Calculated properties

1. sodium manganese zinc antimonide (Na<sub>2</sub>MnZnSb<sub>2</sub>) in P-4m2, No. 115: SevenNet-0 (machine-learned potential) volume 25 Å³ per atom
2. PdNiGe in P3m1, -0.8% biaxial strain in the (0001) plane: GGA-PBEsol (remark: doubtful: it relaxed to a cell whose proportions differ from the given one's by over 8%) volume 13 Å³ per atom
3. Co2Pt3Si10 in I4/mmm: SevenNet-l3i5 (machine-learned potential) volume 15 Å³ per atom
4. ReO3-type O<sub>3</sub>W, biaxial ε<sub>∥</sub> = +1%, (001) plane: GGA-PBEsol volume 14 Å³ per atom [measured: unstrained O3W (P21/c): volume = 13.24 Å³/atom (diffraction)]
5. H<sub>2</sub>O<sub>3</sub>Se in P1, No. 1, under 2 GPa pressure: PBEsol+D3(BJ) volume 9 Å³ per atom
6. magnesium manganese telluride (MgMnTe<sub>2</sub>) in Pmn2<sub>1</sub>, No. 31: GGA-PBE (remark: not the ground state) volume 33 Å³ per atom
7. As<sub>2</sub>GeS<sub>2</sub>Te<sub>2</sub> in I-4m2, No. 119: PET-OMAD-S (machine-learned potential) volume 24 Å³ per atom
8. AsBaFHg in P4/nmm, No. 129: r²SCAN volume 23 Å³ per atom
9. Ta3WC2 in P-3m1, P-3m1 order with 25% unlike pairs: r²SCAN volume 13 Å³ per atom
10. nickel aluminum arsenide (Ni<sub>2</sub>AlAs) in Pmc2<sub>1</sub>, No. 26, biaxial ε<sub>∥</sub> = +3%, (100) plane: SevenNet-0 (machine-learned potential) volume 14 Å³ per atom
11. indium aluminum nitride (In<sub>4</sub>AlN<sub>5</sub>) in R3m, No. 160: PET-OMAD-S (machine-learned potential) volume 14 Å³ per atom
12. Ge3As4 in Fd-3m: PET-OMAD-S (machine-learned potential) volume 22 Å³ per atom
13. CHf<sub>6</sub>N<sub>5</sub> in P-3m1, No. 164: GGA-PBEsol volume 11 Å³ per atom
14. hafnium tungsten oxide (HfWO<sub>5</sub>) in Pmn2<sub>1</sub>, No. 31, under 2.5 GPa pressure: LDA volume 14 Å³ per atom
15. delta3-MoN, biaxial ε<sub>∥</sub> = -2%, (0001) plane: GGA-PBEsol volume 10 Å³ per atom [measured: unstrained MoN (P63mc): volume = 10.01 Å³/atom (diffraction)]
16. C<sub>5</sub>GeSi<sub>4</sub> in R3m, No. 160, under 6 GPa pressure: LDA volume 10 Å³ per atom